Calculated properties

CoP (P-6m2, #187) by PET-OMat-S (machine-learned potential) → energy of formation -0.35 eV/atom; vs lab value: CoP (Pnma): formation enthalpy -35 kcal/mol (298 K)
TiZr<sub>3</sub>O<sub>8</sub> (Pmmm, #47) by DFT-r2SCAN → energy of formation -3.50 eV/atom
GeSb<sub>2</sub>Te<sub>4</sub> (I-4m2, #119) by DFT (LDA) → energy of formation 0.03 eV/atom; vs lab value: GeSb2Te4 (layered tetradymite-like, R-3m): formation enthalpy -79.14 kJ/mol (298 K, silver-saturated, extrapolated from 455-505 K, EMF of galvanic cells)
InBN<sub>2</sub> (P-3m1, #164) by r²SCAN+rVV10 (remark: doubtful) → energy of formation 0.26 eV/atom
AsTaS<sub>4</sub> (Cmmm, #65) by PW91 (remark: doubtful: it includes the strain energy of another functional's geometry) → energy of formation -0.40 eV/atom
MgZnO<sub>2</sub> (Cm, #8), Cm order with 44% unlike pairs by PBE+D3(BJ) (remark: doubtful: it includes the strain energy of another functional's geometry) → energy of formation -2.07 eV/atom
NbWS<sub>4</sub> (P-6m2, #187) by DFT-PBE (remark: doubtful: it includes the strain energy of another functional's geometry) → energy of formation -0.93 eV/atom
Li<sub>3</sub>ScGa<sub>2</sub>S<sub>6</sub>, 2D sheet by PET-OMat-S (machine-learned potential) → energy of formation -1.06 eV/atom
Mg<sub>4</sub>HgTe<sub>5</sub> (Imm2, #44) by PET-MAD-S 1.6+D3(BJ) (machine-learned potential) → energy of formation -0.89 eV/atom
α2-Ti<sub>3</sub>Ga by PET-OMAD-S (machine-learned potential) → energy of formation -0.35 eV/atom
Cd4SnS6 (Cc) by DFT (LDA) (remark: doubtful: it includes the strain energy of another functional's geometry) → energy of formation -0.55 eV/atom
SnGe<sub>4</sub>SSe<sub>4</sub> (C2/m, #12) by WC (remark: doubtful: it includes the strain energy of another functional's geometry) → energy of formation -0.28 eV/atom
TmNi₂BSi (Cmcm, orthorhombic) by DFT-PBE → energy of formation -0.56 eV/atom
Cs<sub>6</sub>OBr<sub>4</sub> (R-3c, #167) by DFT-PBE → energy of formation -1.65 eV/atom
PbZnSSe (P3m1) by DFT-PBEsol (remark: doubtful: it includes the strain energy of another functional's geometry) → energy of formation -0.44 eV/atom
HfTiO<sub>4</sub> (P-4m2, #115) by DFT-PBE → energy of formation -3.18 eV/atom; vs lab value: HfTiO4 (orthorhombic alpha-PbO2 type, disordered, Pbcn): formation enthalpy -2034 kJ/mol (powder, 298 K, oxide-melt solution calorimetry with tabulated oxide enthalpies)
YZnSi (P-62m, #189) by DFT-PBEsol → energy of formation -0.59 eV/atom
cubic Laves phase ZrCo<sub>2</sub>, spins ferromagnetic by PW91 (remark: doubtful: it includes the strain energy of another functional's geometry) → energy of formation -0.35 eV/atom; vs lab value: ZrCo2 (Fd-3m): formation enthalpy -107 kJ/mol, or -0.371 eV/atom (298 K, direct synthesis calorimetry)
Sr2HfTiO6 (P4/mcc) by RPBE (remark: doubtful: it includes the strain energy of another functional's geometry) → energy of formation -3.02 eV/atom
CuIn<sub>4</sub> (I4/mmm, #139) by r²SCAN+rVV10 (remark: doubtful: it includes the strain energy of another functional's geometry) → energy of formation 0.05 eV/atom
Rb2AuGaF6 (Fm-3m) by MS2 (remark: doubtful: it includes the strain energy of another functional's geometry) → energy of formation -2.14 eV/atom
A15 V<sub>3</sub>Pb by MACE-MPA-0 (machine-learned potential) → energy of formation 0.24 eV/atom
NaGaBr<sub>4</sub> (Cmcm, #63) by PET-OMAD-S+D3(BJ) (machine-learned potential) → energy of formation -1.29 eV/atom
WSTe (P-3m1, #164), P-3m1 order with 15% unlike pairs by DFT (LDA) (remark: doubtful: it includes the strain energy of another functional's geometry) → energy of formation -0.49 eV/atom